Calculated properties

We ran DFT-LDA on Pt1 S3 Si1 in C2/m, #12 and found that its calculated band gap E_g is 1.42 eV.
We ran HSE06 hybrid DFT on As6 Hf4 Pb1 Sn1 in I-42m, #121 (+1.6% equibiaxial strain in (100), other strain components zero) (remark: doubtful) and found that its average DOS within approximately ±0.4 eV of the Fermi level is 0.360 states/eV per atom and its total energy per atom referenced to zero strain is 8.709 meV per atom.
We ran r2SCAN+SOC on Ba1 In2 Se2 Te2 in C2, #5 and found that its hole effective mass (harmonic mean over directions) is 0.606 m0 and its mixing energy relative to BaIn2Te4 and BaIn2Se4 in the I422 structure is 13.58 meV per atom.
When zinc-blende ZnS in F-43m, #216 (-1% strain applied along the [001] axis) is calculated with r2SCAN+D4, the atomic volume is 19.3 Å3/atom. In experiments on unstrained ZnS (F-43m), the volume is 20.51 Å³/atom (diffraction).
When Cs1 K1 Na1 Sb1 in P-3m1, #164 (-3% strain applied along the [11-20] axis) is calculated with PET-OMat-S (machine-learned potential), the atomic volume is 43.2 Å3/atom.
We ran r2SCAN meta-GGA on Co1 Te5 in P2/m, #10 (under 3 GPa pressure) and found that its calculated band gap E_g is 0.00 eV.
When defect stannite ZnIn2Se4 is calculated with PBEsol on HSE06 bands with spin–orbit coupling, the spherically averaged electron mobility μ_n (300 K) is 587.6 cm2/V·s, the mobility of electrons within the basal plane at room temperature is 627.9 cm2/V·s, the mobility of electrons parallel to the c axis at room temperature is 507.0 cm2/V·s, the directionally averaged hole mobility at room temperature is 89.11 cm2/V·s, the basal-plane hole mobility at room temperature is 100.6 cm2/V·s and the mobility of holes in the c direction at room temperature is 66.06 cm2/V·s. Experimentally, ZnIn2Se4 (I-4) has an electron mobility of 35 cm²/(V s) (298 K, n-type, rough guide value). Experimentally, ZnIn2Se4 (defect chalcopyrite, I-4) has an electron mobility of 35 cm²/(V s) (298 K).
We ran DD-r2SCANH on Ga1 O1 P1 S3 in P1, #1 (+2.4% strain along [001], no Poisson relaxation) and found that its calculated band gap E_g is 4.98 eV.
When C1 In2 N1 Ti6 in Fm-3m, #225 is calculated with PET-OMAD-S (machine-learned potential), the atomic volume is 14.5 Å3/atom.
We ran LAK on Al1 Pt2 Sc3 in Immm, #71 and found that its average DOS within approximately ±0.4 eV of the Fermi level is 0.558 states/eV per atom.
We ran PET-OMAD-S (machine-learned potential) on Ag1 Ga4 In1 S4 Se4 in P-42m, #111 (+1.5% [110]/[001] shear strain) and found that its min. optical phonon freq. at Γ (imag. as negative) is 27.90 1/cm.
We ran GGA-PBEsol on Al3 Ga1 Sb4 in R3m, #160 and found that its calculated band gap E_g is 0.58 eV.
When Al2 Hf1 Ru1 in F-43m, #216 (at the lattice parameters of TiRuAl2) is calculated with vdW-DF3-opt1, the calculated lowest direct band-gap energy E_dir is 0.205 eV.
We ran EV93 on Cd2HgSe2Te in Cm and found that its average electron effective mass is 0.06 m0.
When In1 N1 Sn3 in Pm-3m, #221 is calculated with MACE-MPA-0 (machine-learned potential), the atomic volume is 24.0 Å3/atom.
When MgC2 in P42/mnm (+0.5% biaxial strain in the (001) plane) is calculated with r2SCAN meta-GGA, the relative change in the (001) interplanar spacing is -0.340 %.